DFT results

At the DFT (PBEsol) level, NiCuAl2 (space group Imm2) shows a unit-cell parameter a of 2.753 Å, a lattice constant b of 7.774 Å, a unit-cell parameter c of 4.745 Å, a density of 5.763 g/cc, an average distance from each atom to its closest neighbor of 2.480 Å and a smallest interatomic separation of 2.475 Å.
At the DFT (PBE) level, the Pb4SnS2Se3(11-20) surface (space group R-3m) (8.6 Å film) shows an electron affinity χ of 3.48 eV.
According to DFT (PBEsol), the AgRu(11-20) surface (space group P-6m2) (5.4 Å film) has an average distance from each atom to its closest neighbor of 2.511 Å, a vertical distance between the film's topmost and bottommost nuclei of 4.317 Å and a smallest interatomic separation of 2.329 Å.
In experiments on SiC (F-43m), the volume is 10.35 Å³/atom (diffraction). At the GFN1-xTB (tight binding) level, 3C-SiC (space group F-43m) shows a volume of 11.3 Å^3/atom.
At the SevenNet-0 (machine-learned potential) level, LaAl2Pb2 (space group P-3m1) shows a bulk elastic modulus of 43 GPa.
In experiments on Fe0.5Pd0.5 (alloy, Fm-3m), the saturation moment per atom is 1.586 μB. According to DFT (PBE), FePd (space group R-3m) has a total magnetic moment per atom of 1.59 μ_B/atom.
At the MACE-MPA-0 (machine-learned potential) level, a neutral Vac_Te center (site 2 of 3) in Mo2STe3 (space group P3m1) (24-atom cell, from the pure elements) (remark: doubtful: it includes the strain energy of another functional's geometry) shows a defect formation energy of 2.12 eV.
At the DFT (LDA) level, Ba2SrSn3O9 (space group P-3m1) shows an alloy formation enthalpy from the Pm-3m parent compounds BaSnO3 and SrSnO3 of 1.068 meV atom⁻¹.
At the DFT (r2SCAN) level, the Ba2YNbO6(110) surface (space group Fm-3m) (6.0 Å film) shows an electron affinity χ of 2.43 eV.
At the DFT (PBEsol) level, Co substituting for Mn in LiMnPO4 (space group I-4) (1 in 5) shows a ΔE_sub of 1.72 eV.
According to WC, a slab model of the (001) surface of Co2CuAl (about 8 Å thick (on the ordered crystal's own axes), with In for the outermost Al) has an electron work function of 4.40 eV.
According to DFT (r2SCAN), Co2Cu (space group P2/m) has a total magnetic moment per atom of 1.23 μ_B/atom.
According to DFT (r2SCAN), InTe (space group I4/mmm) (under +1% of biaxial strain in the (001) plane) has an average DOS within approximately ±0.4 eV of the Fermi level of 0.411 states/eV per atom.
At the PBE+D3 level, a slab model of the (10-10) surface of InSb (about 12 Å thick, with Bi for the outermost Sb) shows an electron affinity χ of 3.62 eV.
At the vdW-DF-cx level, the CaPd2Ge2(100) surface (space group I4/mmm) (8.7 Å film) (remark: doubtful: it includes the strain energy of another functional's geometry) shows a γ_surf of 1.24 J m⁻².
At the PBE+D3(BJ) level, a neutral P_Ga center (site 5 of 5) in Ga5PAs4 (space group Cm) (30-atom cell) shows a cell spin magnetic moment of 0.001 μ_B and a maximum site-projected spin moment of 0.000 μ_B.
According to DFT (r2SCAN), a slab model of the (100) surface of Sr4As2O (about 7 Å thick (on the ordered crystal's own axes), with Pb for the outermost Sr) has an electron work function of 3.34 eV.
At the DFT (r2SCAN) level, Se substituting for Cl in Cd2PCl (space group R3m) (under +2.4% of biaxial strain in the (0001) plane (on the ordered crystal's own axes), 1 in 7) (remark: doubtful: it includes the strain energy of another functional's geometry) shows a ΔE_sub of 0.19 eV.
According to rev-vdW-DF2, CdGeSe2 (space group R3m) has a unit-cell parameter a of 4.083 Å, a unit-cell parameter c of 23.31 Å, a density of 5.077 g/cc, an average distance from each atom to its closest neighbor of 2.608 Å and a mean spacing of neighbouring layers of 7.769 Å.
According to r2SCAN+rVV10, a 2D form of AlBr3 (space group C2/m) (3 layers) has a calculated VBM–CBM gap of 4.31 eV.
Measurements on SnO2 (P42/mnm) find a formation enthalpy of -138.7 kcal/mol (298 K, CO/CO2 equilibrium). According to DFT (r2SCAN), α-PbO2-type SnO2 (space group Pbcn) has a formation enthalpy of -1.89 eV/atom.
At the DFT (PBEsol) level, the (11-20) surface of CdHgS2 (space group R3m) (4.1 Å film) shows an ionization energy of 5.73 eV.
At the MACE-MPA-0 (machine-learned potential) level, Sn substituting for As in Fe4AsP (space group P4mm) (1 in 4) (remark: not the ground state) shows a ΔE_sub of 1.25 eV.
According to DFT (PBEsol), TaNb2C3 (space group R32) has a bulk elastic modulus of 295 GPa.
According to r2SCAN+D3(BJ)-ATM, a C_B center (site 1 of 4) in LuRuB4 (space group Pbam) (6.25% C) has an average DOS within approximately ±0.4 eV of the Fermi level of 0.214 states/eV per atom.
According to DFT (r2SCAN), a (110) film of PtAl2 (about 8 Å thick, with In for the outermost Al) has an average DOS within approximately ±0.2 eV of the Fermi level of 0.433 states/eV per atom.
According to hybrid DFT (HSE06), the (11-20) surface of ZrSiC2 (space group P63mc) (8.3 Å film) has a calculated minimum direct band gap of 1.767 eV.
According to DFT (LDA), a neutral Li_i center in MnMoO4 (space group P2/c) (24-atom cell) (remark: not the ground state; doubtful: the moment doesn't fit the electron count, so bands are partly filled on this k-mesh) has a cell spin magnetic moment of 10.11 μ_B and a maximum site-projected spin moment of 2.053 μ_B.
At the optB86b-vdW level, a neutral Cd vacancy (site 1 of 2) in Cd3MgSe4 (space group R-3m) (32-atom cell) shows an average DOS within approximately ±0.4 eV of the Fermi level of 0.482 states/eV per atom.
According to rev-vdW-DF2, a 2D form of 1T-HfSe2 (space group P-3m1) (1 layer) has an electron affinity χ of 5.11 eV.
According to RPBE, an As_Se center in a sheet of HfZr2Se6 (1 in 24) has an electron work function of 5.42 eV.
At the DFT (PBE) level, a Si_Ga center (next to 1 As and 3 P) in CuPt-ordered Ga2PAs (25% Si) (remark: doubtful) shows a cell spin magnetic moment of 0.016 μ_B and a maximum site-projected spin moment of 0.003 μ_B.